Crystal	Symmetry	Case	Method	Remark	Result	experimental value
LiZrRuAs	F-43m	-	SevenNet-0+D3(BJ) (machine-learned potential)	-	lowest optical phonon at the zone centre (negative if imaginary) 94.69 cm⁻¹	-
Cd3Hg2Te5	I-4m2	-	DFT (r2SCAN)	-	lowest optical phonon at the zone centre (negative if imaginary) 20.59 cm⁻¹	-
CaTiO3	R3c	-	optB88-vdW	-	formation energy -3.50 eV per atom	CaTiO3 (Pnma): formation enthalpy -1660.6 kJ/mol (298 K)
YAlCl6	C2	-	optB88-vdW	-	lowest optical phonon at the zone centre (negative if imaginary) 42.92 cm⁻¹	-
MgPdInSn	P3m1	-	DFT-PBEsol	-	density of states within about 0.2 eV of the Fermi level 0.357 states/eV per atom; mean Fermi velocity 8.418 10⁵ m/s; shear modulus (Hill average) 25.90 GPa; Young's modulus (Hill average) 68.53 GPa; elastic constant C11 87.41 GPa; elastic constant C12 50.46 GPa	-
Ba6ZrS8	Fm-3m	-	DFT (r2SCAN)	doubtful	hole mass (harmonic mean over directions) 0.892 m_e	-
Cu3N	Pm-3m	+2.4% biaxial strain in the (110) plane	DFT (r2SCAN)	-	volume 13.9 Å³ per atom	unstrained Cu3N (Pm-3m): volume 13.87 Å³/atom (diffraction)
Be2CdHgSe4	I-4	-	GLLB-SC	-	mean electron effective mass 0.17 electron masses	-